Band gap: calculated and measured

### Mg5Hg3 (P63/mcm)
| source | value | notes |
|---|---|---|
| r²SCAN | 0.00 eV | calculated |
| r²SCAN+rVV10 | 0.00 eV | calculated |
| GGA-PBE | 0.00 eV | calculated |
| revTPSS | 0.00 eV | calculated |
| expt. | 0 eV | hP16 (Mn5Si3 type), a metal, no gap |

### orthorhombic BaNb2O6 (C2221)
| source | value | notes |
|---|---|---|
| HSE | 4.45 eV | calculated |
| r²SCAN | 3.45 eV | calculated |
| GW (G0W0@r²SCAN) | 4.75 eV | calculated |
| r²SCANh | 4.33 eV | calculated |
| expt. | 3.77 eV | powder, diffuse reflectance |
| expt. | 3.84 eV | powder, diffuse reflectance |

### TlMo3Se3 (P63/m)
| source | value | notes |
|---|---|---|
| GGA-PBEsol | 0.00 eV | calculated |
| r²SCAN+rVV10 | 0.00 eV | calculated |
| WC | 0.00 eV | calculated |
| HSE | 0.00 eV | calculated |
| r²SCAN | 0.00 eV | calculated |
| expt. | 0 eV | Fe3Te3Tl type, a metal, no gap |

### ZrSnS3 (Pnma)
| source | value | notes |
|---|---|---|
| r²SCAN+D4 | 1.19 eV | calculated |
| r²SCAN+rVV10 | 1.13 eV | calculated |
| GW (G0W0@r²SCAN) | 1.80 eV | calculated |
| DFT-LDA | 0.64 eV | calculated |
| PBE0 | 2.39 eV | calculated |
| MS2 | 1.14 eV | calculated |
| SG4 | 1.02 eV | calculated |
| r²SCANh | 1.76 eV | calculated |
| expt. | 1.21 eV | powder, optical measurement |
| expt. | 1.16 eV | powder, optical measurement |

### Na3VS4 (P-421c)
| source | value | notes |
|---|---|---|
| r²SCAN | 1.75 eV | calculated |
| HSE | 2.47 eV | calculated |
| expt. | 2.1 eV | optical gap, roughly, at an unstated temperature, by diffuse reflectance, on a powder |

### CuNb3O8 (P21/c)
| source | value | notes |
|---|---|---|
| r²SCAN with its own U and V, on the r²SCAN structure | 1.23 eV | calculated |
| TASK, on the r²SCAN structure | 0.88 eV | calculated |
| HSE | 1.78 eV | calculated |
| DFT-LDA | 0.79 eV | calculated |
| SCAN | 0.86 eV | calculated |
| GGA-PBE | 0.79 eV | calculated |
| GGA-PBEsol | 0.78 eV | calculated |
| PBE0 | 2.84 eV | calculated |
| expt. | 1.27 eV | powder, optical absorption edge |
| expt. | 1.3 eV | 300 K |

### alpha-NaFeO2-type NaInO2 (R-3m)
| source | value | notes |
|---|---|---|
| GGA-PBEsol | 1.82 eV | calculated |
| GGA-PBE | 1.91 eV | calculated |
| PBE+D3 | 1.88 eV | calculated |
| MS2 | 2.08 eV | calculated |
| HSE06@PBE | 3.25 eV | calculated |
| DFT-LDA | 2.15 eV | calculated |
| expt. | 3.9 eV | rhombohedral delafossite, powder, diffuse reflectance spectroscopy |
| expt. | 3.85 eV | optical gap, from a Tauc plot, at an unstated temperature, by diffuse reflectance, on a powder |

### 2H-NbS2 (P63/mmc)
| source | value | notes |
|---|---|---|
| GW (G0W0@PBE) | 0.00 eV | calculated |
| vdW-DF-C09 | 0.00 eV | calculated |
| HSE | 0.53 eV | calculated |
| GGA-PBE | 0.00 eV | calculated |
| rev-vdW-DF2 | 0.00 eV | calculated |
| GGA-PBEsol | 0.00 eV | calculated |
| DFT-LDA | 0.00 eV | calculated |
| r²SCAN | 0.19 eV | calculated |
| expt. | 0 eV | 2H, a metal, no gap |

### InGaO3 (C2/m)
| source | value | notes |
|---|---|---|
| optB86b-vdW | 1.49 eV | calculated |
| HSE | 3.10 eV | calculated |
| GGA-PBE | 1.48 eV | calculated |
| r²SCAN+D3(BJ) | 2.09 eV | calculated |
| GGA-PBEsol | 1.39 eV | calculated |
| rSCAN | 2.10 eV | calculated |
| mBJ | 3.50 eV | calculated |
| r²SCAN | 2.11 eV | calculated |
| expt. | 3.3 eV | β-Ga2O3 type, approximate |

### CeTiGe (P4/nmm)
| source | value | notes |
|---|---|---|
| r²SCAN | 0.00 eV | calculated |
| DFT-LDA | 0.00 eV | calculated |
| MS-PBEl | 0.00 eV | calculated |
| GGA-PBE | 0.00 eV | calculated |
| PBEsol+SOC | 0.00 eV | calculated |
| GGA-PBEsol | 0.00 eV | calculated |
| rMS-RPBEl | 0.00 eV | calculated |
| expt. | 0 eV | tetragonal, a metal, no gap |

### spinel NiCr2O4 (Fd-3m)
| source | value | notes |
|---|---|---|
| r²SCAN | 1.12 eV | calculated |
| BEEF-vdW | 0.00 eV | calculated |
| rVV10 | 0.00 eV | calculated |
| HSE | 0.00 eV | calculated |
| PBE0 | 4.38 eV | calculated |
| optB88-vdW | 0.00 eV | calculated |
| GGA-PBE | 0.00 eV | calculated |
| DFT-LDA | 0.00 eV | calculated |
| expt. | 1.8 eV | optical gap, spinel, ceramic, 298 K, UV-Vis absorption |

### Li2MgGeO4 (Pmn21)
| source | value | notes |
|---|---|---|
| HISS | 6.86 eV | calculated |
| r²SCAN | 4.72 eV | calculated |
| GGA-PBE | 3.82 eV | calculated |
| TASK | 6.15 eV | calculated |
| r²SCANh | 5.69 eV | calculated |
| HSE | 5.85 eV | calculated |
| expt. | 5.47 eV | orthorhombic Pmn2_1, powder, 300 K, diffuse reflectance spectroscopy |

### Bi3SbO7 (P-1)
| source | value | notes |
|---|---|---|
| G0W0@r²SCAN | 3.85 eV | calculated |
| GW (G0W0@r²SCAN) | 3.85 eV | calculated |
| GGA-PBEsol | 2.12 eV | calculated |
| r²SCAN | 2.84 eV | calculated |
| mBJ | 3.04 eV | calculated |
| GGA-PBE | 2.19 eV | calculated |
| r²SCANh | 3.60 eV | calculated |
| HSE | 3.53 eV | calculated |
| expt. | 2.71 eV | powder, UV-vis diffuse reflectance |

### half-Heusler ZrIrSb
| source | value | notes |
|---|---|---|
| HSE | 2.09 eV | calculated |
| mBJ | 1.48 eV | calculated |
| DFT-LDA | 1.41 eV | calculated |
| AK13 | 1.50 eV | calculated |
| r²SCAN+D3 | 1.68 eV | calculated |
| r²SCAN | 1.67 eV | calculated |
| GGA-PBE | 1.39 eV | calculated |
| HSEsol | 2.10 eV | calculated |
| expt. | 1.9 eV | optical gap, diffuse reflectance |

### LaNi (Cmcm)
| source | value | notes |
|---|---|---|
| r²SCAN | 0.00 eV | calculated |
| v2-sregTM | 0.00 eV | calculated |
| HISS+SOC | 0.00 eV | calculated |
| vdW-DF-cx | 0.00 eV | calculated |
| HSE | 0.00 eV | calculated |
| GGA-PBEsol | 0.00 eV | calculated |
| r²SCAN+rVV10 | 0.00 eV | calculated |
| GGA-PBE | 0.00 eV | calculated |
| expt. | 0 eV | a metal, no gap |

### V5Ge3 (I4/mcm)
| source | value | notes |
|---|---|---|
| GGA-PBEsol | 0.00 eV | calculated |
| PW91 | 0.00 eV | calculated |
| r²SCAN+rVV10 | 0.00 eV | calculated |
| r²SCAN | 0.00 eV | calculated |
| GGA-PBE | 0.00 eV | calculated |
| expt. | 0 eV | metallic, no gap |